Calculated properties

Al₄O₈Si (C2/m) by PBE => average volume per atom 9.8 Å^3/atom
GaAlS3 (Cc) by PBEsol => average volume per atom 21.3 Å^3/atom
AlInGa2As4 (Pm) by PBEsol => average volume per atom 24.1 Å^3/atom
fcc Fe by SevenNet-0 (machine-learned potential) => average volume per atom 10.7 Å^3/atom [experimental value: volume 11.58 Å³/atom (diffraction)]
AgInCuSn (Pmn21) by PBEsol => average volume per atom 19.8 Å^3/atom
ordered Ta₀.₅Nb₀.₅As₀.₅P₀.₅ (Imm2) by SevenNet-0 (machine-learned potential) => average volume per atom 17.0 Å^3/atom
ordered Ge₀.₅Si₀.₅O₂ (Pmn2₁) by PBEsol => average volume per atom 8.6 Å^3/atom
SeZn by PBEsol => average volume per atom 23.0 Å^3/atom [experimental value: volume 22.55 Å³/atom (diffraction)]